1. Sr2Co3O5 (space group Immm): LDA net magnetic moment 0.67 μB per atom
2. IrWO4 (space group I4_1md): TPSS (remark: doubtful: a missing or small moment may come from starting with too little spin, or none) net magnetic moment 0.00 μB per atom
3. Cu3Au-type Ni3In, uniaxial strain ∥ [001]: +1.2%: WC net magnetic moment 0.18 μB per atom
4. AlB2-type manganese diboride, under uniaxial strain of +1.5% in the [1-100] direction, other dimensions fixed: r2SCAN net magnetic moment 0.00 μB per atom [experiment: unstrained MnB2 (AlB2 type, P6/mmm): saturation moment per atom = 0.0833 μB (bulk magnetic measurements)]
5. Y3Fe2Mg (space group P4/mmm): r2SCAN (remark: doubtful: it relaxed to a cell whose proportions differ from the given one's by over 8%) net magnetic moment 0.65 μB per atom
6. NiFe2ZnN (space group P4/mmm): SCAN net magnetic moment 1.01 μB per atom
7. RuCuBi2O6 (space group R3): HSE06 (remark: not the ground state) net magnetic moment 0.30 μB per atom
8. VNi2Si2 (space group I4/mmm): WC net magnetic moment 0.19 μB per atom
9. Ba2SrRuSe6 (space group R-3): r2SCAN net magnetic moment 0.37 μB per atom
10. VMoSe3Te (space group P3m1): r2SCAN+D3(BJ) net magnetic moment 0.17 μB per atom
11. ErMnCo4 (space group F-43m): r2SCAN net magnetic moment 2.18 μB per atom
12. LiMgPdSn-type VFeCoSi, at the lattice parameters of VFeCoGa: LDA net magnetic moment 0.47 μB per atom [experiment: VFeCoSi (alloy, Fm-3m): saturation moment per atom = 0.525 μB (film, 10 K, saturation magnetisation)]
13. HfV2S4Se2 (space group P-3m1): r2SCAN+rVV10 net magnetic moment 0.23 μB per atom
14. Ti6CN5 (space group R32): r2SCAN net magnetic moment 0.28 μB per atom
15. Mg4Mn4Si3Ge (space group I4mm), under uniaxial strain of +1.5% in the [110] direction, other dimensions fixed: rev-vdW-DF2 (remark: not the ground state; doubtful: the result may owe much to the strain of another method's geometry) net magnetic moment 0.63 μB per atom
16. CrGa2S4 (space group P-3m1): LDA net magnetic moment 0.46 μB per atom
17. TiCuCoAl (space group F-43m), at the lattice parameters of TiIrCoAl: SCAN net magnetic moment 0.35 μB per atom
18. CaInVF6 (space group P312), under uniaxial strain of -2.25% in the [0001] direction, other dimensions fixed: HSEsol net magnetic moment 0.22 μB per atom
19. La3EuPo4 (space group Pm-3m): PBEsol net magnetic moment 0.88 μB per atom
20. V4TiO8 (space group C2/m), at the lattice parameters of Al4TiO8: HSE06 net magnetic moment 0.62 μB per atom
21. BaCu3O4 (space group Cmmm): EV93 net magnetic moment 0.12 μB per atom
22. Ag2MnSnSe4 (space group I-42m), at the lattice parameters of Ag2CdSnSe4: PBEsol net magnetic moment 0.61 μB per atom
23. EuCa3Zn2 (space group P4mm): PBEsol net magnetic moment 1.19 μB per atom
24. Fe2Ge (space group P63/mmc): HSE12 net magnetic moment 2.01 μB per atom
25. WVMo2S8 (space group P-6m2): r2SCAN+D3(BJ) net magnetic moment 0.08 μB per atom
26. L12 VPd3: r2SCAN+rVV10 net magnetic moment 0.35 μB per atom
27. TbSH (space group P4/nmm): HSE06 net magnetic moment 2.00 μB per atom
28. Fr2MnI5Cl (space group I4mm): LAK net magnetic moment 0.34 μB per atom
29. V4Se3S5 (space group Cm): LDA net magnetic moment 0.00 μB per atom
30. MnInAl (space group Pmmm): r2SCAN net magnetic moment 0.00 μB per atom
31. Ba2TiMnSe6 (space group P-3m1), ε_biax = +2.25% in the (0001) plane, all other strains zero: HSE06 (remark: not the ground state) net magnetic moment 0.30 μB per atom
32. Ti2Ag3 (space group C2/m): LDA net magnetic moment 0.30 μB per atom